{"compound": "CaAuP", "space_group": "P63/mmc", "method": "GGA-PBEsol", "cell volume per atom [Å^3/atom]": 20.3, "experimental value": "volume 20.47 Å³/atom (diffraction)"}
{"compound": "Ga2Se2Te", "space_group": "No. 109", "system": "[001] axis strained by -3%, remaining dimensions unchanged", "method": "GGA-PBEsol", "computed Eg^dir [eV]": 1.762}
{"compound": "ordered PtSe1.5Te0.5", "space_group": "No. 156", "system": "P = 0.5 GPa", "method": "r²SCAN+D3(BJ)", "lowest zone-centre optic mode frequency (negative when imaginary) [cm^-1]": 36.83}
{"compound": "zinc-blende cadmium(II) telluride", "system": "P = 1 GPa", "method": "PET-OMAD-S (machine-learned potential)", "speed of sound (longitudinal, polycrystalline) [km s⁻¹]": 3.186, "shear sound speed (polycrystalline) [km s⁻¹]": 1.470, "Debye temperature from elastic constants [K]": 153.0, "experimental value": "CdTe (F-43m) at ambient pressure: Debye temperature 158 K; CdTe (zincblende, F-43m) at ambient pressure: longitudinal speed of sound 3.35 km/s, transverse speed of sound 1.7 km/s (300 K)"}
{"compound": "Ti2Rh4SiGe", "space_group": "Cmmm", "system": "+1.5% biaxial strain in the (001) plane, other dimensions held", "method": "HISS", "DOS within ~0.2 eV of EF [states/eV per atom]": 0.097, "strain energy [meV/atom]": 11.50, "mean in-plane normal stress in the tension-positive convention [GPa]": 8.771}
{"compound": "Sn2Cu2Ag", "space_group": "No. 187", "system": "fixed PdCu2Sn2 cell", "method": "HSE", "DOS within ~0.2 eV of EF [states/eV per atom]": 0.314}
{"compound": "La2CdBaO5", "space_group": "No. 71", "method": "r²SCAN", "cell volume per atom [Å^3/atom]": 17.0}
{"compound": "Cd2Sn2AsSb3", "space_group": "C2", "system": "+3% uniaxial strain along [100]", "method": "GGA-PBEsol", "cell volume per atom [Å^3/atom]": 32.9}
{"compound": "MoZnN2", "space_group": "No. 194", "method": "PET-MAD-S 1.6+D3(BJ) (machine-learned potential)", "E_f [eV atom⁻¹]": -0.51}
{"compound": "SnInTi", "space_group": "No. 63", "method": "HSE", "remark": "doubtful: the k-mesh, or the interpolation on it, may be too coarse", "DOS within ~0.2 eV of EF [states/eV per atom]": 0.356}
{"compound": "Zn3Au3Mg2", "space_group": "No. 38", "system": "fixed Mg2Ir3Zn3 cell", "method": "HSE", "computed electronic band gap [eV]": 0.00}
{"compound": "Ag3SO4F", "space_group": "P-43m", "system": "-2% uniaxial strain along [110]", "method": "SevenNet-l3i5 (machine-learned potential)", "lowest zone-centre optic mode frequency (negative when imaginary) [cm^-1]": 35.17}
{"compound": "ordered NbW0.5Mo0.5", "space_group": "No. 47", "method": "r²SCAN", "B0 [GPa]": 235}
{"compound": "KAuSeS", "space_group": "Pmc21", "method": "GGA-PBEsol", "cell volume per atom [Å^3/atom]": 25.6}
{"compound": "Pt3Ni2Co4", "space_group": "No. 12", "method": "HSE", "E_f [eV atom⁻¹]": -0.25}
{"compound": "Al7Cu", "space_group": "No. 2", "method": "GGA-PBEsol", "DOS within ~0.2 eV of EF [states/eV per atom]": 0.350}
{"compound": "Zn3Pt6Mo2Cr", "space_group": "No. 65", "method": "GGA-PBEsol", "remark": "not the ground state", "DOS within ~0.4 eV of EF [states/eV per atom]": 0.622, "spin polarization P close to the Fermi level [%]": 13.32, "Hill shear modulus [GPa]": 106.7, "isotropic Young's modulus in the Voigt–Reuss–Hill (VRH) scheme [GPa]": 276.5, "maximum spin magnetic moment on a single atom [μ_B]": 1.442, "Voigt-Reuss-Hill Poisson ratio ν_VRH": 0.296}
{"compound": "Ca3As2P", "space_group": "No. 189", "method": "rVV10", "remark": "doubtful: it includes the strain energy of another functional's geometry", "E_f [eV atom⁻¹]": -1.11}
{"compound": "Al4Sc5Y", "space_group": "No. 123", "method": "PET-OMat-S (machine-learned potential)", "cell volume per atom [Å^3/atom]": 21.2}
{"compound": "RbHBrI", "space_group": "No. 6", "method": "r²SCAN", "computed Eg^dir [eV]": 4.487}
{"compound": "ordered AlAs0.8Sb0.2", "space_group": "No. 119", "method": "r²SCAN", "remark": "doubtful", "hole effective mass mh* harmonically averaged over directions [m_e]": 0.279}
{"compound": "Hf4TiS6Se4", "space_group": "P3m1", "method": "r²SCAN+D3(BJ)", "cell volume per atom [Å^3/atom]": 22.9}
{"compound": "Mo2S2SeTe", "space_group": "Cm", "method": "rVV10", "cell volume per atom [Å^3/atom]": 21.0}
{"compound": "Ru2Ga3", "space_group": "I4/mmm", "system": "+1.5% uniaxial strain along [100]", "method": "r²SCAN", "lowest zone-centre optic mode frequency (negative when imaginary) [cm^-1]": 107.0}
{"compound": "Zr2AlIn", "space_group": "I4/mmm", "method": "MACE-MPA-0 (machine-learned potential)", "lowest zone-centre optic mode frequency (negative when imaginary) [cm^-1]": 107.6}
{"compound": "BSb", "space_group": "P42/mnm", "method": "r²SCAN", "remark": "doubtful", "static dielectric constant": 10.8}
{"compound": "HfSrN2", "space_group": "No. 129", "system": "fixed SrTiN2 cell", "method": "ωB97X", "computed electronic band gap [eV]": 7.00}
{"compound": "Ga5InAs6", "space_group": "No. 157", "system": "[11-20] axis strained by +3%, remaining dimensions unchanged", "method": "MACE-MPA-0 (machine-learned potential)", "lowest zone-centre optic mode frequency (negative when imaginary) [cm^-1]": 54.56}
{"compound": "AuLa2LiO2Se2", "space_group": "No. 115", "method": "LDA", "remark": "without LO-TO splitting", "maximum zone-center phonon frequency (no LO-TO splitting) [cm^-1]": 443}
{"compound": "La3AsS2", "space_group": "No. 71", "method": "GGA-PBEsol", "computed electronic band gap [eV]": 0.00}
{"compound": "Ru2ScSrGe2", "space_group": "No. 99", "method": "r²SCAN", "resistivity ρ at 300 K [μΩ cm]": 82.0}
{"compound": "Rh2Re", "space_group": "No. 71", "method": "HSE", "DOS within ~0.2 eV of EF [states/eV per atom]": 0.557, "⟨vF⟩ [10⁵ m/s]": 6.659, "Hill shear modulus [GPa]": 199.7, "isotropic Young's modulus in the Voigt–Reuss–Hill (VRH) scheme [GPa]": 503.0, "Voigt-Reuss-Hill Poisson ratio ν_VRH": 0.260, "speed of sound (longitudinal, polycrystalline) [km s⁻¹]": 6.231}